Calculated properties

1. NaNbO3 in P4mm, #99: DFT-HSE06 mean atomic volume 12 Å^3/atom [experiment: NaNbO3 (Pbcm): volume = 11.88 Å³/atom (diffraction)]
2. SrCaTi2O6 in P4/mmm, #123, superlattice with 1/1 periodicity: DFT-HSE06 mean atomic volume 12 Å^3/atom
3. ZrTiPt2Ni2Cd2 in P-4m2, 2 + 2 superlattice: DFT-PBEsol mean atomic volume 15 Å^3/atom
4. BaSrCd2Bi2H2 in P2_1/m, #11, superlattice with 2/2 periodicity: DFT-PBEsol mean atomic volume 24 Å^3/atom
5. wurtzite-derived Mg2SbN3: DFT-r2SCAN mean atomic volume 13 Å^3/atom
6. AlGaN2 in P3m1, #156, superlattice with 1/1 periodicity: PET-MAD-S 1.6 (machine-learned potential) mean atomic volume 11 Å^3/atom
7. LaRhBC in P4/nmm, #129: rev-vdW-DF2 mean atomic volume 15 Å^3/atom
8. TiGaRuIr in R-3m, 4 + 4 superlattice: DFT-r2SCAN mean atomic volume 14 Å^3/atom
9. Ag2Sb2TeSe in P21/c, 2 + 2 superlattice: DFT-r2SCAN mean atomic volume 31 Å^3/atom
10. HfZrTi2Ge8 in Pmm2, 2 + 2 superlattice: DFT-r2SCAN mean atomic volume 17 Å^3/atom
11. CoNi in P4/mmm, #123, superlattice with 3/3 periodicity: MEAM (force field) mean atomic volume 11 Å^3/atom
12. ZrMnZn3Cu in R3m, #160: DFT-r2SCAN mean atomic volume 15 Å^3/atom
13. Zr3Cd in Pm-3n, #223: DFT-PBEsol mean atomic volume 21 Å^3/atom
14. Nb4FeCu in P4/mbm, #127, superlattice with 2/2 periodicity: DFT-r2SCAN mean atomic volume 16 Å^3/atom
15. Ta3W3Au2 in R32, #155, superlattice with 1/1 periodicity: PET-OMAD-S (machine-learned potential) mean atomic volume 17 Å^3/atom
16. SrPt2GeSi in P4/nmm, #129: DFT-PBEsol mean atomic volume 19 Å^3/atom